formula, space group, system, method, remark, cell volume per atom [A^3/atom], lab value
FrBiCl6, R-3, -, SOGGA, -, 31.2, -
BaSrLaRuO6, R3, "ε_[11-20] = +3%, uniaxial", MACE-MPA-0 (machine-learned potential), not the ground state, 15.8, -
MgGa2Se2STe, P1, -, DFT (LDA), -, 25.1, -
Ti5InAl4, P4/mmm, -, rev-vdW-DF2, -, 16.7, -
ordered Mg0.5Hg0.25Zn0.25Te, Pmm2, ε_biax = -0.8% in the (100) plane, r2SCAN+D3(BJ), -, 31.9, -
Hg2SSe, I-42d, -, DFT-r2SCAN, -, 27.9, -
TiRu2AgAl2, Cmmm, -, DFT-PBEsol, -, 14.2, -
CuC2NH2Br, P-1, -2.4% biaxial strain in the (010) plane, rVV10, -, 13.5, "unstrained CuC2NH2Br (P-1): volume = 13.89 Å³/atom (120 K, diffraction)"
Hg7S2Se2Te3, R3m, -, PET-OMat-S (machine-learned potential), -, 32.3, -
LaInSe2, R3m, -, SevenNet-l3i5 (machine-learned potential), -, 33.2, -
MgInBr2Cl, P4/mmm, "ε_[110] = +3%, uniaxial", DFT (LDA), -, 25.9, -
ordered Hf0.5Ti0.5SiO4, C222, "ε_[010] = -1.5%, uniaxial", DFT-r2SCAN, -, 10.6, -